Calculated properties

Formula; Space group; Case; Theory; Remark; Result; expt.
PbSnS2 (lead tin sulfide); P1; -; DFT-PBEsol; -; "lattice constant a 4.113 Å; lattice constant b 7.128 Å; lattice constant c 10.88 Å"; -
BaZnGe3 (barium zinc germanide); I4mm; (100) facet, 7.1 Å thick; EV93; -; work function 3.0 eV; -
TiGeO4(110) slab; C2/m; 7.0 Å thick; hybrid DFT (HSE06); -; theoretical smallest direct gap 4.636 eV; -
TmVO4 (thulium vanadium oxide); I41/amd; (100) facet, 7.1 Å thick; DFT-PBEsol; -; theoretical band gap 0.0 eV; bulk TmVO4 (I41/amd): band gap = 3.7 eV (optical measurement)
Ta-Fe-Pt compound TaFePt14; P4/mmm; neutral platinum vacancy (VPt) (site 3 of 5), pure-element reservoirs, 32-atom supercell; r²SCAN+rVV10; doubtful: it includes the strain energy of another functional's geometry; formation energy 2.1 eV; -
Pb4S3Se; P2/m; -; hybrid DFT (HSE06); -; "theoretical widest gap near the Fermi level 0.733 eV; theoretical gap between filled and empty levels 0.733 eV"; -
Hf4MoWSi4 (hafnium molybdenum tungsten silicide); P4/m; -; DFT (r2SCAN); -; formation energy -0.8 eV per atom; -
LaSbO4; C2/c; barium atom occupying a lanthanum lattice site (BaLa), sublattice concentration 1/8; DFT-PBEsol; -; "net spin moment of the cell 1 μB; largest spin moment on one atom 0.153 μB"; -
Y-Sc-Pt compound Y5ScPt6; C2/m; neutral yttrium vacancy (VY) (next to 8 Pt, 2 Sc and 4 Y), pure-element reservoirs, 24-atom supercell; DFT (r2SCAN); -; formation energy 2.1 eV; -
Ti4CrN5 (titanium chromium nitride); R-3m; oxygen atom occupying a nitrogen lattice site (ON) (site 3 of 3), 20% O-doped; hybrid DFT (HSE06); -; "density of states within about 0.4 eV of the Fermi level 0.262 states/eV per atom; spin polarisation near the Fermi level 0.25 %; net spin moment of the cell 3.088 μB; largest spin moment on one atom 2.590 μB"; -
TiBr2I; Cmcm; tin atom occupying a titanium lattice site (SnTi), sublattice concentration 1/8; v2-sregTM; doubtful: the cells may be in different spin or electronic states, so their differences needn't come from the stated change; "density of states within about 0.4 eV of the Fermi level 0.583 states/eV per atom; spin polarisation near the Fermi level 23.09 %; net spin moment of the cell 1.996 μB; largest spin moment on one atom 0.926 μB"; -
KScSe2 (potassium scandium selenide); R3m; (11-20) facet, 17.7 Å thick; HSE12s; -; electron affinity 2.4 eV; -
Ta2Pt3S2Se8; P-1; Sb substituting for Ta, 1 in 4; r²SCAN+rVV10; doubtful: it includes the strain energy of another functional's geometry; substitution energy 2.5 eV; -
W-Al compound WAl12; Im-3; antimony atom occupying a tungsten lattice site (SbW), sublattice concentration 1/4; DFT (r2SCAN); -; "lattice constant a 7.588 Å; mean distance from the doped site to its 12 nearest neighbours 2.935 Å; change in volume per atom 1.946 %"; -
Pd8CuSi2 (palladium copper silicide); Immm; (001) facet, 11.4 Å thick; DFT-PBEsol; -; work function 5.1 eV; -
La-Ni-Au compound La2NiAu2; C2/m; (001) facet, 10.5 Å thick; DFT (r2SCAN); -; density of states within about 0.2 eV of the Fermi level 0.843 states/eV per atom; -
Zr-Ir compound Zr2Ir; I4/mcm; (101) facet, 10.6 Å thick; DFT (r2SCAN); -; "mean distance to the nearest neighbour 2.691 Å; distance between the film's outermost nuclei 9.140 Å; shortest distance between two atoms 2.638 Å"; -
BaNb7O9; P4/mmm; Se substituting for O (site 1 of 4), 1 in 18; r²SCAN+rVV10; -; substitution energy 4.6 eV; -
RbKFe2Se4 (rubidium potassium iron selenide); C2; lead atom occupying an iron lattice site (PbFe) (site 2 of 2), sublattice concentration 1/8; hybrid DFT (HSE06); -; substitution energy 1.6 eV; -
Hf3Ir3GaGe2 (hafnium iridium gallium germanide); P-62m; -; HSEsol; -; theoretical band gap 0.0 eV; -
CdZn7S7Se; Pm; -; DFT-PBEsol; -; "theoretical widest gap near the Fermi level 1.309 eV; theoretical gap between filled and empty levels 1.309 eV"; -
Sc-Zn-In compound ScZnIn2; -; (001) film, t_film ≈ 7 Å, surface ∥ parent {0001}_hex, Ga replacing the outermost In; hybrid DFT (HSE06); -; work function 3.7 eV; -
Hf4Sb2AsP(11-20) slab; P-3m1; 3.8 Å thick; hybrid DFT (HSE06); doubtful: it includes the strain energy of another functional's geometry; surface energy 1.1 J/m²; -
Nb-Pt-Au compound Nb2Pt9Au; P4/mmm; -; DFT-PBEsol; -; density of states within about 0.4 eV of the Fermi level 0.504 states/eV per atom; -